With DFT (PBEsol), we obtain for Ce2Ir3PdSi4 (No. 115) (at 10 GPa) (remark: doubtful: the average over energy may be far from the value at the Fermi level itself, and can even change the other way) a density of states within about 0.2 eV of the Fermi level of 0.937 states/eV per atom.

With DD-PBE0, we obtain for Sc2GeO4 (No. 227) (at 16 GPa) a calculated band gap of 2.68 eV.

With AM05+SOC, we obtain for MnNi2As (No. 123) a calculated band gap of 0.00 eV.

Calculations on Au7Cu2In2 (C2/m) with DFT (PBEsol) yield a formation energy of -0.02 eV per atom.

With PET-OMat-S (machine-learned potential), we obtain for TiMo4Ru (No. 12) a bulk modulus of 223 GPa.

With r²SCAN+rVV10, we obtain for InC4O2F2 (No. 2) a calculated smallest direct gap of 1.605 eV.

With DFT (PBEsol), we obtain for Co2Al3 (No. 164) (+2% biaxial strain in the (11-20) plane, other dimensions held) a density of states within about 0.2 eV of the Fermi level of 0.823 states/eV per atom, an energy relative to the unstrained cell of 11.25 meV/atom and a mean in-plane stress, positive in tension of 6.499 GPa.

With r2SCAN meta-GGA, we obtain for Pb3CdS2Se2 (No. 160) (-2.25% biaxial strain in the (11-20) plane) (remark: doubtful) a mean electron effective mass of 0.24 electron masses.

With MACE-MPA-0 (machine-learned potential), we obtain for HfScAl (P63/mmc) a volume of 20.4 Å³ per atom.

Calculations on SrSnO3 (No. 74) (+2% biaxial strain in the (100) plane) with r2SCAN meta-GGA yield a mean electron effective mass of 0.32 electron masses.

With r2SCAN meta-GGA, we obtain for Y4LuP5 (No. 87) a formation energy of -1.87 eV per atom.

With r²SCAN50, we obtain for AgZnNbO4 (No. 82) a calculated smallest direct gap of 7.753 eV.

With vdW-DF2, we obtain for Sn3ZrO (No. 221) a formation energy of -0.23 eV per atom.

With vdW-DF3-opt1, we obtain for Sc2PdCu (Fm-3m) a volume of 17.0 Å³ per atom.

With HSE06 hybrid DFT, we obtain for Ga2B3N5 (No. 8) (+1.5% biaxial strain in the (010) plane) a volume of 8.0 Å³ per atom.

Calculations on Nb3B4 (Immm) (+2% biaxial strain in the (100) plane) with DFT (PBEsol) yield a density of states within about 0.2 eV of the Fermi level of 0.303 states/eV per atom, an energy relative to the unstrained cell of 15.07 meV/atom and a mean in-plane stress, positive in tension of 11.38 GPa.

With PET-MAD-S 1.6 (machine-learned potential), we obtain for BaAgBiTe3 (No. 11) a shear modulus (Hill average) of 16.55 GPa, a Young's modulus (Hill average) of 42.24 GPa, a Poisson's ratio (Hill average) of 0.276, a longitudinal speed of sound in a polycrystal of 2.839 km/s, a transverse speed of sound in a polycrystal of 1.580 km/s and an elastic Debye temperature of 160.2 K.

Calculations on Lu3Cu3SeS5 (P31m) with DFT (PBEsol) yield a hole mass (harmonic mean over directions) of 0.383 m_e.

With DFT-LDA, we obtain for Pb4SSe2Te (R3m) a formation energy of -0.52 eV per atom.

Calculations on NiPd3InSb (No. 156) with HSEsol yield a density of states within about 0.2 eV of the Fermi level of 0.351 states/eV per atom.

With PBEsol+DMFT, we obtain for Ruddlesden–Popper Sr3V2O7 (I4/mmm) (+2.4% uniaxial strain along [100]) a largest lasting moment of a d shell in the paramagnet of 0.527 μB, a largest instantaneous moment of a d shell of 1.580 μB and a mass enhancement of the quasiparticles of 1.794.

Calculations on TaWMo4RhIr (No. 25) with MACE-MPA-0 (machine-learned potential) (remark: without LO-TO splitting) yield a highest zone-center phonon frequency of 173 cm⁻¹.

With HSE06+D3, we obtain for CH5NS2 (No. 7) (at 4 GPa) a calculated band gap of 2.18 eV.

Calculations on AgHBr2 (No. 140) with SG4 (remark: without LO-TO splitting) yield a highest zone-center phonon frequency of 918 cm⁻¹.

With DFT (PBEsol), we obtain for Na2CAs2 (No. 139) (remark: doubtful) a mean electron effective mass of 0.40 electron masses.

With HSE06 hybrid DFT, we obtain for CsRb2RhO4 (No. 119) (-2% uniaxial strain along [001]) a net magnetic moment of 0.25 μB per atom.

With HISS, we obtain for Y3PdNiCuSi3 (P-6) (-2.4% biaxial strain in the (0001) plane) a volume of 17.1 Å³ per atom.

Calculations on HfS3 (Cmcm) with HSE06+D3 yield a volume of 20.9 Å³ per atom.

With r2SCAN meta-GGA, we obtain for Sr6IrO (No. 162) (+0.8% uniaxial strain along [0001]) a volume of 40.5 Å³ per atom.

With PET-OMAD-S (machine-learned potential), we obtain for MgCd2Hg2S5 (No. 12) a lowest optical phonon at the zone centre (negative if imaginary) of -102.9 cm⁻¹.

Calculations on LaLuAsBi (No. 160) with DFT (PBEsol) yield a volume of 28.4 Å³ per atom.

Experiment gives unstrained As2O3 (P21/c) a volume of 16.25 Å³/atom (100 K, diffraction). With rev-vdW-DF2, we obtain for As2O3 (No. 160) (-1% uniaxial strain along [1-100]) (remark: doubtful: it relaxed to a cell whose proportions differ from the given one's by over 8%) a volume of 17.9 Å³ per atom.